Relaxed structures from a DFT study of interstitial Ru in Sb2Se3 (Pnma)

They can include metastable forms and reference structures, such as a clean host or a free molecule. Learned potentials proposed many of the starting structures, and made any amorphous part.

A periodic cell (RuSb24Se36, charge -2), relaxed in r2SCAN+rVV10 with forces of up to 0.16 eV/Å left:
61
Lattice="0 0 -11.609 0 -11.9659 0 -12.0115 0 0" pbc="T T T"
Sb -7.987 -6.841 -11.399
Sb -4.793 -5.825 -11.35
Sb -4.249 -1.186 -11.076
Se -10.606 -9.015 -11.006
Sb -3.57 -8.876 -11.035
Se -10.671 -4.963 -10.988
Se -10.546 -1.017 -10.999
Se -6.627 -0.998 -10.03
Se -6.88 -8.949 -9.783
Se -6.811 -4.916 -9.846
Sb -11.799 -11.006 -9.662
Sb -11.815 -7 -9.643
Sb -11.828 -2.953 -9.633
Se -3.447 -3.048 -9.371
Se -3.508 -10.949 -9.289
Se -3.426 -6.914 -9.181
Se -9.594 -10.965 -8.144
Se -9.63 -6.977 -8.101
Se -9.573 -3.009 -8.146
Sb -5.742 -10.925 -7.83
Sb -5.545 -2.949 -7.754
Sb -5.727 -6.957 -7.722
Se -0.653 -0.976 -7.355
Se -0.698 -8.962 -7.329
Se -0.679 -4.988 -7.342
Se -4.521 -8.944 -6.363
Se -4.492 -0.938 -6.367
Sb -10.313 -9.029 -6.305
Sb -10.296 -4.975 -6.308
Se -4.459 -4.946 -6.35
Sb -10.212 -1.031 -6.315
Sb -1.725 -11 -5.408
Sb -1.768 -6.93 -5.365
Sb -1.757 -2.918 -5.417
Se -7.761 -11.045 -5.3
Se -7.616 -7.024 -5.212
Se -7.684 -2.897 -5.234
Se -11.337 -10.976 -4.379
Se -11.357 -2.984 -4.413
Se -11.384 -6.95 -4.344
Sb -6.271 -8.986 -3.989
Sb -6.507 -0.982 -3.974
Sb -6.4 -5.098 -3.7
Se -2.424 -9.024 -3.618
Se -2.475 -4.879 -3.606
Se -2.459 -0.983 -3.574
Se -4.901 -7.091 -2.531
Se -8.565 -0.884 -2.188
Se -8.496 -5.09 -2.053
Sb -0.282 -8.933 -2.015
Se -8.177 -8.708 -1.961
Sb -0.325 -4.869 -2.02
Sb -0.259 -1.004 -2
Se -5.4 -3 -1.48
Se -5.225 -10.677 -1.372
Se -1.501 -10.957 -0.73
Se -1.549 -6.9 -0.724
Se -1.589 -2.898 -0.676
Ru -5.873 -8.217 -0.486
Sb -7.787 -2.89 -0.512
Sb -7.6 -10.803 -0.321

A periodic cell (RuSb24Se36, charge -1, atomic moments summing to 0.8 μB), relaxed in r2SCAN+rVV10 with forces of up to 0.19 eV/Å left:
61
Lattice="0 0 -11.609 0 -11.9659 0 -12.0115 0 0" pbc="T T T"
Sb -7.983 -6.836 -11.424
Sb -4.744 -5.79 -11.314
Sb -4.25 -1.195 -11.078
Se -10.591 -9.001 -11.023
Sb -3.529 -8.871 -11.016
Se -10.653 -4.961 -10.993
Se -10.541 -1.019 -11.008
Se -6.635 -1.001 -10.04
Se -6.865 -8.926 -9.851
Se -6.806 -4.926 -9.866
Sb -11.764 -10.993 -9.669
Sb -11.799 -6.992 -9.643
Sb -11.816 -2.957 -9.637
Se -3.465 -3.056 -9.363
Se -3.5 -10.962 -9.287
Se -3.422 -6.914 -9.157
Se -9.575 -10.96 -8.137
Se -9.617 -6.972 -8.098
Se -9.566 -3.003 -8.141
Sb -5.735 -10.933 -7.846
Sb -5.57 -2.945 -7.756
Sb -5.735 -6.949 -7.71
Se -0.658 -0.967 -7.356
Se -0.693 -8.96 -7.338
Se -0.681 -4.982 -7.342
Se -4.522 -8.947 -6.382
Se -4.51 -0.932 -6.377
Sb -10.319 -9.015 -6.301
Sb -10.303 -4.973 -6.307
Se -4.492 -4.949 -6.337
Sb -10.238 -1.032 -6.324
Sb -1.728 -10.992 -5.409
Sb -1.765 -6.932 -5.371
Sb -1.76 -2.916 -5.415
Se -7.734 -11.033 -5.257
Se -7.614 -7.032 -5.205
Se -7.662 -2.908 -5.189
Se -11.346 -10.97 -4.375
Se -11.364 -2.977 -4.413
Se -11.387 -6.944 -4.346
Sb -6.267 -9.008 -4.029
Sb -6.471 -0.986 -3.937
Sb -6.419 -5.077 -3.728
Se -2.455 -9.009 -3.614
Se -2.478 -4.882 -3.611
Se -2.471 -0.975 -3.578
Se -4.903 -7.1 -2.488
Se -8.565 -0.895 -2.194
Se -8.51 -5.08 -2.075
Sb -0.304 -8.93 -2.017
Se -8.124 -8.741 -1.966
Sb -0.335 -4.868 -2.021
Sb -0.28 -0.996 -1.997
Se -5.401 -3.013 -1.484
Se -5.273 -10.68 -1.331
Se -1.517 -10.949 -0.721
Se -1.548 -6.893 -0.709
Se -1.593 -2.898 -0.671
Ru -5.83 -8.23 -0.509
Sb -7.789 -2.911 -0.508
Sb -7.683 -10.874 -0.34

A periodic cell (RuSb24Se36, charge +1, atomic moments summing to 0.7 μB), relaxed in r2SCAN+rVV10 with forces of up to 0.18 eV/Å left:
61
Lattice="0 0 -11.609 0 -11.9659 0 -12.0115 0 0" pbc="T T T"
Sb -4.29 -1.052 -11.35
Sb -4.293 -8.883 -11.308
Sb -4.272 -4.965 -11.191
Se -10.494 -8.973 -11.019
Se -10.419 -5.03 -10.992
Se -10.483 -1.096 -11.025
Se -6.661 -8.96 -10.214
Se -6.661 -1.026 -10.228
Se -6.613 -4.959 -10.031
Sb -11.739 -6.989 -9.753
Sb -11.746 -3.049 -9.751
Sb -11.723 -11.016 -9.644
Se -3.521 -10.972 -9.479
Se -3.415 -2.945 -9.462
Se -3.415 -6.996 -9.449
Se -9.52 -10.983 -8.142
Se -9.612 -2.979 -8.059
Se -9.647 -7.047 -8.04
Sb -5.704 -10.939 -7.906
Sb -5.552 -6.975 -7.884
Sb -5.545 -2.922 -7.907
Se -0.837 -9.093 -7.485
Se -0.794 -0.93 -7.482
Se -0.745 -4.982 -7.238
Ru -2.443 -10.993 -7.072
Se -4.33 -9.149 -6.508
Se -4.469 -4.952 -6.512
Se -4.353 -0.778 -6.494
Sb -10.379 -0.99 -6.355
Sb -10.447 -9.084 -6.321
Sb -10.326 -5.024 -6.249
Sb -1.802 -6.964 -5.362
Sb -1.758 -3.017 -5.405
Se -7.527 -7.04 -5.314
Se -7.541 -2.976 -5.301
Se -7.601 -11.003 -5.217
Sb -1.867 -10.978 -4.689
Se -11.417 -7.03 -4.36
Se -11.4 -2.954 -4.361
Se -11.354 -10.982 -4.155
Sb -6.41 -5.006 -3.996
Sb -6.409 -9.023 -3.878
Sb -6.423 -1.006 -3.84
Se -2.498 -4.965 -3.581
Se -2.576 -8.825 -3.338
Se -2.601 -1.129 -3.313
Se -8.556 -4.994 -2.357
Se -8.57 -8.958 -2.307
Se -8.57 -1.038 -2.281
Sb -0.262 -4.968 -2.068
Sb -0.244 -8.923 -1.867
Sb -0.272 -1 -1.877
Se -5.409 -10.961 -1.586
Se -5.372 -6.952 -1.545
Se -5.373 -3.022 -1.548
Se -1.504 -6.876 -0.653
Se -1.509 -10.924 -0.62
Sb -7.79 -6.993 -0.567
Se -1.499 -3.044 -0.629
Sb -7.785 -3.03 -0.496
Sb -7.749 -10.997 -0.446

A periodic cell (RuSb24Se36, charge +1, atomic moments summing to 0.8 μB), relaxed in r2SCAN+rVV10 with forces of up to 0.10 eV/Å left:
61
Lattice="0 0 -11.609 0 -11.9659 0 -12.0115 0 0" pbc="T T T"
Sb -4.27 -8.922 -11.158
Sb -4.282 -4.925 -11.235
Sb -4.309 -0.946 -11.219
Se -10.355 -5.292 -11.084
Se -10.525 -9.024 -10.959
Se -10.37 -0.786 -11.041
Ru -10.182 -3.042 -10.283
Se -6.658 -4.978 -10.177
Se -6.642 -8.93 -10.088
Se -6.682 -0.934 -10.146
Sb -11.814 -10.989 -9.679
Sb -11.777 -7.05 -9.688
Se -3.468 -10.939 -9.373
Se -3.451 -6.925 -9.38
Sb -0.49 -3.12 -9.399
Se -3.661 -2.939 -9.387
Se -9.59 -10.982 -8.091
Se -9.567 -7.024 -8.084
Se -9.226 -3.035 -8.131
Sb -5.629 -10.895 -7.794
Sb -5.614 -6.922 -7.807
Sb -5.781 -2.92 -7.697
Se -0.635 -1.118 -7.444
Se -0.612 -4.986 -7.296
Se -0.687 -8.971 -7.236
Se -4.479 -8.901 -6.411
Se -4.481 -4.891 -6.431
Sb -10.254 -1.038 -6.381
Se -4.489 -0.949 -6.428
Sb -10.201 -5.075 -6.31
Sb -10.287 -9.031 -6.243
Sb -1.784 -10.904 -5.333
Sb -1.753 -7.036 -5.335
Sb -1.794 -3.016 -5.294
Se -7.586 -10.999 -5.204
Se -7.574 -6.952 -5.202
Se -7.579 -2.993 -5.163
Se -11.367 -11.035 -4.387
Se -11.361 -6.968 -4.315
Se -11.411 -2.999 -4.269
Sb -6.468 -8.984 -3.801
Sb -6.377 -4.997 -3.829
Sb -6.399 -0.981 -3.809
Se -2.458 -8.998 -3.551
Se -2.533 -5.004 -3.524
Se -2.535 -0.983 -3.538
Se -8.639 -8.948 -2.28
Se -8.547 -4.948 -2.238
Se -8.567 -0.98 -2.228
Sb -0.298 -4.973 -2.093
Sb -0.325 -1.003 -2.083
Sb -0.23 -8.987 -1.913
Se -5.382 -10.91 -1.551
Se -5.343 -6.968 -1.565
Se -5.393 -2.952 -1.492
Se -1.529 -10.945 -0.667
Se -1.493 -7 -0.672
Se -1.499 -2.967 -0.687
Sb -7.766 -10.951 -0.461
Sb -7.733 -6.951 -0.469
Sb -7.804 -2.977 -0.397

A periodic cell (RuSb24Se36), relaxed in r2SCAN+rVV10 with forces of up to 0.15 eV/Å left:
61
Lattice="0 0 -11.609 0 -11.9659 0 -12.0115 0 0" pbc="T T T"
Sb -4.207 -8.956 -11.102
Se -10.465 -8.904 -10.996
Sb -4.245 -5.084 -10.965
Se -10.59 -4.89 -11.019
Se -10.603 -0.945 -11.026
Sb -4.235 -1.055 -10.95
Se -6.657 -9.095 -10.218
Se -6.641 -5.03 -9.873
Se -6.637 -0.966 -9.898
Sb -11.709 -6.922 -9.667
Sb -11.858 -2.946 -9.655
Sb -11.69 -10.85 -9.632
Se -3.453 -10.916 -9.235
Se -3.495 -7.101 -9.246
Se -3.439 -2.945 -9.124
Se -9.562 -6.851 -8.085
Se -9.674 -2.872 -8.13
Se -9.507 -10.879 -8.042
Sb -5.697 -10.935 -7.758
Sb -5.769 -3.02 -7.798
Sb -5.772 -7.046 -7.674
Se -0.808 -4.881 -7.373
Se -0.67 -8.846 -7.343
Se -0.689 -0.875 -7.306
Se -4.555 -5.066 -6.43
Sb -10.314 -8.853 -6.276
Se -4.444 -8.938 -6.349
Sb -10.394 -4.831 -6.315
Se -4.471 -0.875 -6.319
Sb -10.321 -0.891 -6.24
Se -7.774 -3.417 -5.565
Sb -1.848 -2.855 -5.477
Sb -1.74 -10.817 -5.389
Sb -1.807 -6.84 -5.357
Se -7.609 -7.199 -5.222
Se -7.212 -11.196 -5.045
Se -11.507 -2.853 -4.364
Se -11.372 -10.861 -4.314
Se -11.432 -6.859 -4.298
Sb -6.508 -5.138 -4.029
Ru -5.014 -0.084 -4.029
Sb -6.115 -9.163 -3.938
Se -2.613 -4.857 -3.602
Se -2.625 -0.804 -3.612
Se -2.513 -8.852 -3.542
Sb -6.334 -2.043 -3.488
Se -8.413 -9.041 -2.277
Se -8.551 -5.006 -2.187
Se -8.524 -1.222 -2.215
Sb -0.432 -4.826 -2.071
Sb -0.33 -8.813 -2.014
Sb -0.401 -0.834 -1.808
Se -5.227 -11.148 -1.633
Se -5.279 -6.894 -1.329
Se -5.332 -3.041 -1.049
Se -1.565 -6.828 -0.667
Se -1.69 -2.839 -0.673
Sb -7.667 -11.1 -0.603
Se -1.562 -10.768 -0.575
Sb -7.721 -7.154 -0.452
Sb -7.834 -3.163 -0.255

A periodic cell (RuSb24Se36), relaxed in r2SCAN+rVV10:
61
Lattice="0 0 -11.609 0 -11.9659 0 -12.0115 0 0" pbc="T T T"
Sb -4.161 -1.04 -11.378
Sb -4.238 -9 -11.138
Sb -4.246 -4.956 -11.143
Se -10.467 -9.027 -10.971
Se -10.469 -5.009 -10.965
Se -10.484 -1.038 -10.943
Se -6.651 -8.952 -10.231
Se -6.674 -5.041 -10.228
Se -6.468 -0.893 -10.14
Sb -11.729 -11.005 -9.656
Sb -11.657 -7.009 -9.62
Sb -11.721 -3.028 -9.635
Se -3.481 -11.141 -9.459
Se -3.474 -6.974 -9.36
Se -3.572 -2.925 -9.372
Se -9.573 -11.011 -8.059
Se -9.495 -6.995 -8.058
Ru -4.985 -0.488 -8.096
Se -9.558 -2.992 -8.047
Sb -5.964 -2.995 -7.842
Sb -5.623 -6.908 -7.716
Sb -6.377 -10.482 -7.448
Se -0.646 -8.972 -7.283
Se -0.653 -4.993 -7.296
Se -0.679 -0.992 -7.274
Se -4.503 -4.865 -6.48
Se -4.457 -8.868 -6.419
Sb -10.265 -8.988 -6.261
Sb -10.286 -5.005 -6.239
Sb -10.306 -1.035 -6.221
Se -4.374 -1.247 -5.98
Sb -1.772 -6.952 -5.352
Sb -1.749 -10.933 -5.328
Sb -1.732 -2.949 -5.338
Se -7.557 -6.976 -5.177
Se -7.562 -2.988 -5.228
Se -7.555 -11.025 -5.07
Se -11.368 -10.953 -4.3
Se -11.385 -6.978 -4.328
Se -11.322 -3 -4.277
Sb -6.328 -4.982 -3.922
Sb -6.312 -8.892 -3.707
Sb -6.349 -1.06 -3.74
Se -2.483 -8.939 -3.523
Se -2.518 -4.973 -3.533
Se -2.432 -0.978 -3.502
Se -8.551 -9 -2.287
Se -8.543 -4.963 -2.32
Se -8.612 -1.016 -2.264
Sb -0.303 -8.915 -1.966
Sb -0.333 -4.962 -1.997
Sb -0.231 -0.971 -1.973
Se -5.355 -10.947 -1.606
Se -5.368 -7 -1.623
Se -5.37 -3.048 -1.572
Se -1.48 -10.924 -0.663
Se -1.519 -6.93 -0.615
Sb -7.791 -3.071 -0.573
Se -1.492 -2.948 -0.638
Sb -7.721 -10.95 -0.474
Sb -7.712 -6.986 -0.462

A periodic cell (RuSb24Se36, charge -1, atomic moments summing to 0.7 μB), relaxed in r2SCAN+rVV10 with forces of up to 0.16 eV/Å left:
61
Lattice="0 0 -11.609 0 -11.9659 0 -12.0115 0 0" pbc="T T T"
Sb -4.261 -8.934 -11.238
Sb -4.231 -4.928 -11.249
Sb -4.248 -0.899 -11.243
Se -10.515 -4.994 -11.023
Se -10.548 -9.084 -10.92
Se -10.43 -0.98 -10.839
Se -6.649 -8.936 -10.19
Se -6.638 -4.948 -10.199
Se -6.682 -0.984 -10.168
Sb -11.728 -6.968 -9.546
Sb -11.767 -3.057 -9.496
Sb -11.789 -10.987 -9.43
Se -3.53 -10.93 -9.392
Se -3.463 -6.945 -9.44
Se -3.456 -2.955 -9.423
Se -9.476 -6.934 -8.167
Se -9.51 -10.999 -8.078
Se -9.513 -3.03 -8.117
Sb -5.643 -6.891 -7.858
Sb -5.633 -2.926 -7.878
Sb -5.714 -10.913 -7.835
Se -0.583 -8.923 -7.41
Se -0.651 -4.978 -7.383
Se -0.631 -1.084 -7.334
Se -4.484 -8.898 -6.523
Se -4.454 -4.913 -6.496
Se -4.482 -0.93 -6.496
Sb -10.234 -8.987 -6.295
Sb -10.29 -5.029 -6.306
Sb -10.275 -1.096 -6.237
Se -7.501 -10.97 -5.253
Se -7.552 -3.003 -5.252
Sb -1.726 -10.882 -5.219
Se -7.531 -6.996 -5.249
Sb -1.828 -6.997 -5.15
Sb -1.732 -2.915 -5.217
Se -11.045 -10.949 -4.414
Se -11.365 -6.991 -4.416
Se -11.314 -3 -4.336
Sb -6.278 -8.974 -3.948
Sb -6.362 -4.989 -3.88
Sb -6.345 -1.021 -3.906
Se -2.489 -4.982 -3.488
Se -2.427 -0.839 -3.489
Se -2.615 -9.044 -3.421
Ru -0.806 -10.691 -2.686
Se -8.467 -8.966 -2.333
Se -8.551 -4.969 -2.326
Se -8.545 -0.973 -2.311
Sb -11.597 -8.614 -1.795
Sb -0.266 -4.997 -1.753
Se -5.36 -10.95 -1.561
Se -5.371 -6.95 -1.571
Se -5.36 -2.963 -1.596
Sb -11.981 -0.966 -1.489
Se -1.512 -7.011 -0.628
Se -1.581 -3.029 -0.618
Sb -7.747 -10.966 -0.494
Sb -7.763 -6.947 -0.517
Sb -7.735 -2.97 -0.501
Se -1.632 -11.186 -0.371

A periodic cell (RuSb24Se36, charge -1, atomic moments summing to 0.9 μB), relaxed in r2SCAN+rVV10 with forces of up to 0.17 eV/Å left:
61
Lattice="0 0 -11.609 0 -11.9659 0 -12.0115 0 0" pbc="T T T"
Sb -4.17 -9.032 -11.254
Sb -4.222 -5.078 -11.052
Sb -4.247 -0.964 -11.093
Se -10.459 -5.021 -10.954
Se -10.463 -1.004 -10.95
Se -10.451 -8.991 -10.92
Se -6.688 -1.105 -10.25
Se -6.607 -8.969 -10.246
Se -6.652 -4.983 -10.21
Sb -11.739 -6.991 -9.658
Sb -11.727 -10.992 -9.649
Sb -11.661 -3.004 -9.598
Se -3.579 -10.844 -9.323
Se -3.474 -7.207 -9.349
Se -3.459 -2.99 -9.332
Ru -5.08 -8.768 -8.144
Se -9.59 -10.932 -8.016
Se -9.596 -6.999 -8.022
Se -9.5 -2.984 -8.036
Sb -5.615 -2.936 -7.679
Sb -6.227 -11.072 -7.648
Sb -6.323 -6.654 -7.496
Se -0.654 -4.967 -7.267
Se -0.669 -0.981 -7.302
Se -0.699 -8.942 -7.223
Se -4.445 -4.947 -6.456
Se -4.485 -0.852 -6.482
Sb -10.324 -8.974 -6.163
Sb -10.276 -4.982 -6.237
Sb -10.31 -0.986 -6.224
Se -4.232 -9.014 -5.94
Sb -1.805 -10.867 -5.331
Sb -1.798 -6.979 -5.303
Sb -1.789 -2.96 -5.344
Se -7.53 -10.968 -5.155
Se -7.516 -3.011 -5.201
Se -7.492 -7.1 -5.118
Se -11.34 -10.968 -4.263
Se -11.361 -6.944 -4.276
Se -11.405 -2.967 -4.31
Sb -6.2 -9.032 -3.753
Sb -6.285 -1.056 -3.848
Sb -6.301 -4.951 -3.722
Se -2.499 -4.932 -3.502
Se -2.535 -0.971 -3.515
Se -2.376 -8.944 -3.437
Se -8.514 -9.011 -2.293
Se -8.548 -5.02 -2.336
Se -8.527 -1.012 -2.341
Sb -0.153 -8.933 -1.956
Sb -0.307 -4.907 -1.962
Sb -0.345 -0.962 -2.01
Se -5.348 -11.071 -1.58
Se -5.348 -6.938 -1.597
Se -5.346 -3.036 -1.623
Sb -7.753 -11.06 -0.554
Se -1.459 -10.893 -0.627
Se -1.451 -6.928 -0.648
Se -1.513 -2.927 -0.594
Sb -7.73 -6.994 -0.51
Sb -7.698 -3.018 -0.477

A periodic cell (RuSb24Se36, charge -2), relaxed in r2SCAN+rVV10:
61
Lattice="0 0 -11.609 0 -11.9659 0 -12.0115 0 0" pbc="T T T"
Sb -4.225 -9.009 -11.282
Ru -5.69 -11.204 -11.22
Se -10.489 -5.032 -10.965
Sb -4.193 -5.013 -11.005
Se -10.526 -8.98 -10.915
Se -10.607 -1.094 -10.936
Se -6.612 -8.961 -10.079
Se -6.633 -5.005 -10.062
Se -6.966 -0.953 -9.766
Sb -11.757 -10.998 -9.6
Sb -11.739 -6.979 -9.606
Sb -11.795 -3.089 -9.624
Se -3.606 -10.994 -9.467
Se -3.558 -2.804 -9.469
Se -3.359 -6.834 -9.228
Se -9.548 -10.972 -8.063
Se -9.521 -6.999 -8.078
Se -9.585 -3.03 -8.097
Sb -5.735 -2.781 -7.89
Sb -5.652 -10.887 -7.718
Sb -5.531 -6.893 -7.649
Se -0.648 -8.985 -7.287
Se -0.635 -4.987 -7.254
Se -0.656 -1.007 -7.296
Se -4.481 -4.868 -6.356
Se -4.47 -0.921 -6.407
Sb -10.261 -8.993 -6.268
Se -4.378 -8.917 -6.346
Sb -10.256 -1.047 -6.283
Sb -10.202 -5.026 -6.241
Sb -1.705 -3.027 -5.365
Sb -1.72 -10.943 -5.319
Sb -1.734 -6.941 -5.345
Se -7.68 -3.02 -5.254
Se -7.59 -6.939 -5.216
Se -7.514 -10.992 -5.135
Se -11.335 -10.979 -4.308
Se -11.33 -6.996 -4.345
Se -11.329 -2.997 -4.313
Sb -6.477 -4.962 -3.96
Sb -6.298 -9.053 -3.675
Sb -6.35 -0.975 -3.713
Se -2.44 -1.022 -3.561
Se -2.423 -8.93 -3.523
Se -2.435 -4.991 -3.526
Se -8.507 -9.044 -2.183
Se -8.545 -4.95 -2.172
Se -8.546 -1.029 -2.192
Se -5.055 -10.987 -2.033
Sb -0.203 -5.021 -2.002
Sb -0.275 -0.995 -1.983
Sb -0.26 -8.918 -1.938
Se -5.371 -6.989 -1.5
Se -5.369 -2.986 -1.43
Se -1.462 -3.045 -0.708
Se -1.48 -10.911 -0.633
Se -1.497 -6.931 -0.624
Sb -7.735 -7 -0.427
Sb -8.147 -11.068 -0.34
Sb -7.706 -2.963 -0.257
Sb -3.99 -1.082 -0.042

A periodic cell (RuSb48Se72, charge +1, atomic moments summing to 0.7 μB), relaxed in r2SCAN+rVV10:
121
Lattice="0 11.9659 11.609 0 11.9659 -11.609 -12.0115 0 11.609" pbc="T T T"
Se -0.663 10.953 -7.237
Se -0.664 14.966 -7.224
Sb -1.789 8.984 -5.334
Sb -1.783 12.971 -5.327
Sb -6.362 10.895 -3.994
Se -2.536 6.945 -3.545
Se -2.572 10.942 -3.546
Se -2.568 14.981 -3.543
Sb -0.381 2.959 -2.074
Sb -0.373 6.94 -1.962
Sb -0.376 18.979 -1.958
Sb -0.398 10.952 -1.947
Sb -0.393 14.969 -1.94
Se -5.475 12.961 -1.756
Se -5.436 8.997 -1.522
Se -5.437 16.929 -1.526
Sb -8.022 12.963 -1.239
Se -1.475 4.906 -0.604
Se -1.583 8.925 -0.621
Se -1.606 12.961 -0.632
Se -1.583 16.995 -0.615
Se -1.476 21.024 -0.6
Sb -7.83 8.92 -0.509
Sb -4.305 7.061 0.41
Sb -4.485 11.073 0.412
Sb -4.474 14.862 0.429
Sb -4.31 18.874 0.408
Se -10.374 11.203 0.661
Ru -8.468 12.964 1.191
Se -6.701 7.021 1.448
Se -6.896 11.058 1.55
Se -6.89 14.865 1.564
Sb -11.819 12.967 2.048
Se -3.46 5.053 2.214
Se -3.636 9.118 2.173
Se -3.569 12.965 2.243
Se -3.627 16.82 2.178
Se -3.461 20.879 2.211
Se -9.427 9.006 3.617
Se -9.593 12.962 3.604
Se -9.428 16.919 3.618
Sb -5.643 5.051 3.773
Sb -5.644 20.893 3.777
Sb -5.728 9.037 3.89
Sb -5.705 12.979 3.861
Sb -5.727 16.915 3.884
Se -0.634 18.995 4.237
Se -0.633 6.93 4.254
Se -0.659 10.953 4.264
Se -0.66 14.971 4.26
Se -4.499 3.031 5.136
Se -4.451 7.062 5.13
Se -4.441 18.884 5.124
Se -4.499 22.905 5.136
Se -4.483 10.985 5.204
Se -4.478 14.96 5.191
Sb -10.291 6.952 5.347
Sb -10.284 18.982 5.355
Sb -10.311 10.935 5.47
Sb -10.304 14.999 5.47
Sb -1.745 12.954 6.146
Sb -1.763 8.942 6.214
Sb -1.768 16.971 6.218
Sb -1.777 4.982 6.279
Se -7.532 5.101 6.3
Se -7.534 20.812 6.296
Se -7.584 0.985 6.383
Se -7.573 12.954 6.441
Se -7.551 16.902 6.446
Se -7.563 9.006 6.455
Se -11.391 4.982 7.246
Se -11.406 8.95 7.309
Se -11.4 16.975 7.324
Se -11.42 12.96 7.356
Sb -6.36 3.041 7.607
Sb -6.357 7.007 7.763
Sb -6.373 10.988 7.825
Sb -6.368 14.913 7.826
Sb -6.362 18.898 7.765
Se -2.529 10.971 7.998
Se -2.53 14.957 7.995
Se -2.543 7.016 8.071
Se -8.669 3.285 9.051
Se -8.669 22.639 9.057
Se -8.55 7.04 9.327
Se -8.552 18.881 9.328
Se -8.557 10.984 9.369
Se -8.552 14.933 9.367
Sb -0.38 10.997 9.538
Se -5.377 8.983 10.122
Se -5.372 12.962 10.127
Se -5.376 16.941 10.116
Se -1.562 12.968 10.942
Sb -7.83 5.033 11.085
Sb -7.762 8.981 11.176
Sb -7.759 12.957 11.17
Sb -7.765 16.935 11.17
Sb -4.245 10.93 12.054
Sb -4.249 14.999 12.055
Se -10.48 6.939 12.243
Se -10.534 10.947 12.21
Se -10.525 14.968 12.21
Se -10.479 18.984 12.246
Se -10.374 2.76 12.265
Se -6.704 6.936 13.057
Se -6.628 10.956 13.129
Se -6.629 14.968 13.131
Sb -11.53 4.927 13.648
Sb -11.701 8.943 13.582
Sb -11.709 12.966 13.552
Sb -11.696 16.986 13.583
Sb -11.538 21 13.666
Se -3.457 12.961 13.863
Se -9.514 8.965 15.124
Se -9.521 12.96 15.102
Se -9.512 16.958 15.125
Sb -5.661 12.97 15.339
Sb -10.279 10.977 16.912
Sb -10.283 14.954 16.912
Se -11.389 12.965 18.826
Se -11.391 8.981 18.867

A periodic cell (RuSb48Se72, charge +2), relaxed in r2SCAN+rVV10:
121
Lattice="0 11.9659 11.609 0 11.9659 -11.609 -12.0115 0 11.609" pbc="T T T"
Se -0.644 10.949 -7.257
Se -0.648 14.974 -7.232
Sb -1.771 8.975 -5.335
Sb -1.76 12.97 -5.319
Sb -6.305 10.927 -4.031
Se -2.529 6.959 -3.537
Se -2.564 10.94 -3.549
Se -2.566 14.967 -3.544
Sb -0.379 2.96 -2.064
Sb -0.378 6.946 -1.93
Sb -0.395 10.948 -1.935
Sb -0.395 14.953 -1.932
Sb -0.373 18.971 -1.92
Se -5.367 12.954 -1.716
Se -5.44 9.026 -1.49
Se -5.434 16.883 -1.505
Sb -7.849 12.956 -1.163
Se -1.475 4.917 -0.587
Se -1.589 8.937 -0.599
Se -1.609 12.949 -0.625
Se -1.584 16.969 -0.599
Se -1.476 21.006 -0.584
Sb -7.804 8.917 -0.427
Sb -4.314 7.054 0.401
Sb -4.316 18.864 0.393
Sb -4.463 11.053 0.501
Sb -4.453 14.865 0.512
Se -10.372 11.222 0.672
Ru -8.493 12.965 1.225
Se -6.726 7.035 1.434
Se -6.891 11.053 1.624
Se -6.882 14.868 1.631
Sb -11.828 12.965 2.077
Se -3.5 5.048 2.215
Se -3.633 9.069 2.22
Se -3.633 16.849 2.219
Se -3.506 20.86 2.208
Se -3.551 12.958 2.31
Se -9.396 8.987 3.62
Se -9.572 12.968 3.575
Se -9.403 16.939 3.633
Sb -5.657 5.029 3.782
Sb -5.658 20.884 3.783
Sb -5.733 8.997 3.934
Sb -5.708 12.963 3.917
Sb -5.738 16.926 3.933
Se -0.611 19.001 4.217
Se -0.629 6.925 4.256
Se -0.666 10.948 4.287
Se -0.662 14.962 4.272
Se -4.496 3.011 5.111
Se -4.493 22.888 5.111
Se -4.461 7.007 5.165
Se -4.487 10.952 5.236
Se -4.491 14.968 5.233
Se -4.461 18.909 5.168
Sb -10.276 6.932 5.345
Sb -10.284 18.989 5.362
Sb -10.3 10.901 5.472
Sb -10.3 15.026 5.483
Sb -1.744 12.952 6.155
Sb -1.757 16.954 6.241
Sb -1.773 4.986 6.282
Sb -1.762 8.95 6.254
Se -7.559 5.034 6.367
Se -7.56 20.866 6.372
Se -7.555 8.97 6.487
Se -7.565 12.957 6.455
Se -7.552 16.934 6.49
Se -11.377 4.99 7.264
Se -11.373 8.949 7.289
Se -11.397 12.956 7.35
Se -11.381 16.964 7.308
Sb -6.307 3.004 7.575
Sb -6.359 6.961 7.817
Sb -6.37 10.973 7.828
Sb -6.366 14.927 7.836
Sb -6.362 18.935 7.82
Se -2.532 10.964 8.019
Se -2.536 14.969 8.014
Se -2.536 6.989 8.09
Se -8.623 3.042 9.075
Se -8.618 22.857 9.088
Se -8.559 6.974 9.346
Se -8.567 10.976 9.361
Se -8.56 14.933 9.367
Se -8.558 18.93 9.354
Sb -0.376 10.993 9.55
Se -5.399 8.954 10.108
Se -5.385 12.954 10.138
Se -5.392 16.952 10.116
Se -1.568 12.968 10.936
Sb -7.795 5.021 11.168
Sb -7.791 8.975 11.159
Sb -7.781 12.949 11.172
Sb -7.782 16.93 11.167
Sb -4.275 10.93 12.036
Sb -4.272 14.982 12.04
Se -10.529 10.949 12.217
Se -10.525 14.948 12.212
Se -10.369 2.751 12.273
Se -10.475 6.95 12.253
Se -10.483 18.966 12.252
Se -6.73 6.906 13.027
Se -6.655 10.936 13.111
Se -6.652 14.968 13.116
Sb -11.693 8.946 13.596
Sb -11.705 12.956 13.569
Sb -11.689 16.965 13.59
Sb -11.514 4.929 13.678
Sb -11.526 20.985 13.699
Se -3.475 12.95 13.837
Se -9.504 8.978 15.14
Se -9.517 12.954 15.114
Se -9.494 16.93 15.128
Sb -5.686 12.955 15.324
Sb -10.282 10.972 16.931
Sb -10.283 14.951 16.923
Se -7.52 12.947 17.905
Se -11.385 8.969 18.892
Se -11.403 12.96 18.862
